At the HSE06 level, the v_As^0 defect in Na4BaAs2 (R-3m, rhombohedral) (cell size N_atoms = 28) shows a calculated widest gap near the Fermi level of 0.568 eV, a calculated gap between filled and empty levels of 0.000 eV, a net spin moment of the cell of 1 μB and a largest spin moment on one atom of 0.033 μB.
According to HSE06, the Pb_Al defect in Ga5AlSb6 (Pmm2, orthorhombic) (1 of 4 replaced) has a calculated widest gap near the Fermi level of 0.596 eV and a calculated gap between filled and empty levels of 0.000 eV.
Experimentally, Mn2O3 (Ia-3) has a band gap of 1.4 eV (film, optical absorptance). Experimentally, Mn2O3 (Pbca) has an ordered moment of 3.5 μB (for Mn, 2 K, neutron powder diffraction). At the HSE06 level, α-Mn2O3 (Ia-3, cubic) shows a calculated widest gap near the Fermi level of 1.222 eV, a calculated gap between filled and empty levels of 0.000 eV and a largest spin moment on one atom of 3.894 μB.
At the HSE06 level, the v_O^0 defect in LiSr3TaO6 (R-3c, rhombohedral) (cell size N_atoms = 44) shows a calculated widest gap near the Fermi level of 3.643 eV and a calculated gap between filled and empty levels of 1.608 eV.
Measurements on undoped GeSe2 (amorphous) find an optical gap of 2.25 eV. At the r2SCAN level, the Se_Ge^0 defect in GeSe2 (I-42d, tetragonal) (cell size N_atoms = 30) shows a calculated widest gap near the Fermi level of 1.256 eV and a calculated gap between filled and empty levels of 1.256 eV.
At the sX-LDA level, the P_As^0 defect in a sheet of AsP5 (cell size N_atoms = 30) shows a calculated widest gap near the Fermi level of 1.338 eV and a calculated gap between filled and empty levels of 1.338 eV.
According to HSE06, the Bi_Sb^0 defect in IrBiSb (P-1, triclinic) (cell size N_atoms = 36) has a calculated widest gap near the Fermi level of 0.321 eV and a calculated gap between filled and empty levels of 0.321 eV.
When undoped ZnS (sphalerite, F-43m) is measured, the band gap is 3.6 eV. According to SCAN+rVV10, the Ru_Zn defect (site 5 of 8) in ZnS (P3m1, trigonal) (1 of 24 replaced) has a calculated widest gap near the Fermi level of 0.486 eV and a calculated gap between filled and empty levels of 0.000 eV.
At the RS-DDH level, the O_i^0 defect in Ga6NP5 (C222, orthorhombic) (cell size N_atoms = 24) shows a calculated widest gap near the Fermi level of 1.618 eV and a calculated gap between filled and empty levels of 1.618 eV.
According to AM05, the v_As^0 defect (site 3 of 3) in ordered In0.2Al0.8P0.4As0.6 (Cm, monoclinic) (cell size N_atoms = 30) (remark: doubtful) has a calculated widest gap near the Fermi level of 0.981 eV.
At the HSE06 level, the v_Cu^0 defect in YCuS2 (P2_1/c, monoclinic) (cell size N_atoms = 32) shows a calculated widest gap near the Fermi level of 2.316 eV and a calculated gap between filled and empty levels of 0.000 eV.
As measured, undoped Hg2GeSe4 (low-temperature tetragonal, I-4) has a band gap of 1.17 eV. According to r²SCAN+D3(BJ), the Cu_i^0 defect in Hg2GeSe4 (I-4, tetragonal) (cell size N_atoms = 35) has a calculated widest gap near the Fermi level of 0.523 eV and a calculated gap between filled and empty levels of 0.000 eV.
In experiments on undoped V2O5 (Pmmn), the band gap is 2.23 eV. At the HSE06 level, the Mn_V defect in shcherbinaite (V2O5) (1 of 8 replaced) (remark: doubtful) shows a calculated widest gap near the Fermi level of 2.835 eV.
According to r²SCAN+D3(BJ)-ATM, the Al_In^0 defect (site 1 of 2) in In2GaAl3P6 (C2, monoclinic) (cell size N_atoms = 36) has a calculated widest gap near the Fermi level of 1.865 eV and a calculated gap between filled and empty levels of 1.865 eV.
When undoped KTaO3 (perovskite, Pm-3m) is measured, the band gap is 3.5 eV. According to PBEsol, the Ru_Ta defect in cubic perovskite KTaO3 (1 of 8 replaced) (remark: doubtful) has a calculated widest gap near the Fermi level of 0.828 eV.
According to r2SCAN, Li2RaSiS4 (I-42m, tetragonal) has a calculated widest gap near the Fermi level of 3.252 eV and a calculated gap between filled and empty levels of 3.252 eV.